Within HSE06@PBE, a (001)-oriented monoclinic zirconium nitride fluoride surface [P2_1/c, #14] (10.6 Å thick) is found to have a theoretical band gap of 2.5 eV.
a (010)-oriented orthorhombic TaNbAsP surface [Imm2, #44] (5.1 Å thick) was studied in LDA, where its theoretical band gap equals 0.0 eV.
W2CoNi [Pmmm] was studied in PBE, where its theoretical band gap equals 0.0 eV.
Within PBE, monoclinic WMoGe2Si2 [C2/m, #12] is found to have a theoretical band gap of 0.0 eV.
a (010)-oriented monoclinic Hf4CN3 surface [C2/m, #12] (8.0 Å thick) was studied in r2SCAN, where its theoretical band gap equals 0.0 eV.
a (11-20)-oriented rhombohedral PbSnO2 surface [R3m, #160] (7.6 Å thick) was studied in LDA, where its theoretical band gap equals 1.3 eV.
a (100)-oriented orthorhombic ordered Ga0.5Al0.5 surface [Aem2, #39] (4.6 Å thick) was studied in PBE, where its theoretical band gap equals 0.0 eV.
Within PBEsol, a (11-20)-oriented hexagonal AgAl surface [P-6m2, #187] (7.3 Å thick) is found to have a theoretical band gap of 0.0 eV.
Within HSE06@PBE, a (010)-oriented monoclinic In2GaAl2P5 surface [Cm, #8] (4.0 Å thick) is found to have a theoretical band gap of 2.7 eV.
a (100)-oriented orthorhombic ordered Ga0.5Al0.5N surface [Pmn2_1, #31] (7.9 Å thick) was studied in HSE06@PBE, where its theoretical band gap equals 3.5 eV.
Within BLYP+D3(BJ), a 2D form of rhombohedral ordered InSe0.5S0.5 [R3m, #160] (thickness of 2 layers) is found to have a theoretical band gap of 0.9 eV.
When bulk Au (phase not stated) is measured, the band gap is 0 eV (a metal, no gap). The (110) surface of Au [Im-3m] (4.6 Å film) was studied in PBE+D3(BJ), where its theoretical band gap equals 0.0 eV.
Within r2SCAN, rhombohedral ScBi2FeO6 [R3, #146] (remark: not the ground state) is found to have a theoretical band gap of 2.0 eV.
a (10-10)-oriented trigonal HfTi2C3 surface [P-3m1, #164] (8.2 Å thick) was studied in r2SCAN, where its theoretical band gap equals 0.0 eV.
a (100)-oriented orthorhombic Na2MgCl4 surface [Pbam, #55] (13.7 Å thick) was studied in HSE06@PBE, where its theoretical band gap equals 5.3 eV.
Within PBE, a sheet of InGa2Se2S [Cm] (2 layers) is found to have a theoretical band gap of 1.4 eV.
Experiment gives GeSe (Pnma) a band gap of 1.26 eV (nanostructure, 4 layers, diffuse reflectance). A 2D form of orthorhombic germanium selenide (thickness of 2 layers) was studied in LDA, where its theoretical band gap equals 0.9 eV.
In experiments on bulk AgInSe2 (chalcopyrite, I-42d), the band gap is 1.24 eV (300 K). a (110)-oriented chalcopyrite silver indium selenide surface (10.9 Å thick) was studied in HSE06, where its theoretical band gap equals 1.8 eV.
The (111) surface of NiCu2 [Fm-3m] (12.7 Å film) was studied in PBEsol, where its theoretical band gap equals 0.0 eV.
Within PBE0@PBE, a (010)-oriented orthorhombic In2GaP2As surface [Imm2, #44] (8.2 Å thick) is found to have a theoretical band gap of 2.4 eV.
Within PBE0, monoclinic Al3InP2As2 [Pm, #6] is found to have a theoretical band gap of 2.9 eV.
Within HSE06, a film with its surfaces parallel to the (100) planes of gallium(III) oxide (t ≈ 12 Å, outermost Ga atoms replaced with Al) is found to have a theoretical band gap of 4.1 eV.
Within r2SCAN, a (100)-oriented MoPt2-type VNi2 surface (6.2 Å thick) is found to have a theoretical band gap of 0.0 eV.
A film with its surfaces parallel to the (11-20) planes of ordered Cd0.25Zn0.75S (with a thickness of about 8 Å, orientation given in the ordered crystal's own axes) was studied in revPBE, where its theoretical band gap equals 2.4 eV.